Simulation summary

## Ga4AlBP6 (space group P3m1)
HSE06 results
V/N: 19 A^3/atom

## beta-MnO₂, +1.5% biaxial strain parallel to (001)
HISS results
calculated energy band gap: 2.4 eV
experimental value: unstrained MnO2 (P42/mnm): band gap 0.26 eV (powder)